First-principles data

r²SCAN predicts that TiNbC₂ (R-3m) has a r2SCAN pairing gap variation over the Fermi surface, with spin-orbit correction if any of 37 %, a defect-free London length λ_L calculated with r2SCAN, including the spin-orbit correction if any of 42 nm, a ξ_0 (clean limit, r2SCAN + any SOC correction) of 120 nm, a λ × mean-squared phonon energy from r2SCAN (SOC correction included, if any) of 1313 meV² and an Allen–Dynes logarithmic average frequency of 36.4 meV.
HSE predicts that ordered Mg₀.₅Hg₀.₅Te (R3m) has a mean atomic volume of 34.5 A^3/atom.
r²SCAN gives Y₃RhSi₃ (C2/m) a formation energy per atom of -1.00 eV per atom.
Boltzmann equation in r2SCAN+U gives AlWO₄ (C2/m) a relative contribution of phonon coherences to the lattice thermal conductivity at 300 K (BTE, r2SCAN+U) of 1.00 %, a lattice thermal conductivity anisotropy κ_max/κ_min at 300 K (r2SCAN+U, BTE) of 2.36, a lattice thermal conductivity along the least conductive direction at 300 K (BTE, r2SCAN+U) of 18.73 W/m-K, a r2SCAN+U BTE mode-averaged phonon linewidth normalized by frequency at 300 K of 0.90 % and a mean phonon thermal conductivity κ_ph at 300 K calculated using r2SCAN with a Hubbard U correction of 32.3 W/m-K.
HSE gives Sr2Ca(BO3)2 (C2/c) a calculated E_g of 6.40 eV.
r2SCAN+U predicts that MnUO4 (Imma) has a mean atomic volume of 13.0 A^3/atom. Measurements on it find a volume of 13.06 Å³/atom (diffraction).
r²SCAN gives GdBO3 (C2/c) an elastic shear modulus of 95 GPa and an elastic modulus of 241 GPa.
r²SCAN gives AgCrF₄ (P2₁/c) a ρ of 4.93 g cm⁻³, a ΔE vs. competing phases of 5 meV per atom and a cohesive energy E_c of 4.12 eV per atom.